Computed values

formula & space group & case & theory & volume [Å³/atom] & expt. \\
\hline
ZrAsSe & Immm & - & r²SCAN+SOC & 21 & - \\
TiMnCoSn & F-43m & - & GGA-PBEsol & 13 & - \\
MgCuAl & Imma & - & r²SCAN+SOC & 16 & - \\
cubic BaPbO3 & Pm-3m & - & LDA & 16 & BaPbO3 (C2/m): volume 15.47 Å³/atom (diffraction) \\
Ti2TaW5 & C2/m & +4.5% biaxial strain in the (001) plane & EAM (force field) & 17 & - \\
Ta$_4$Cr & R-3m & - & r²SCAN+rVV10 & 17 & - \\
ErMnCo$_4$ & F-43m & - & GGA-PBEsol & 13 & - \\
CaAgRhH6 & F-43m & - & PET-OMAD-S (machine-learned potential) & 9 & - \\
Ca$_2$AgAu$_3$In$_2$ & P-4m2 & - & MACE-MPA-0 (machine-learned potential) & 22 & - \\
Al$_2$InB$_2$As$_5$ & Cm & - & r²SCANh & 20 & - \\
YNiAl2 & Cmcm & - & GGA-PBEsol & 17 & - \\
Ta3W2Mo & P4/mmm & - & HSE03 & 17 & - \\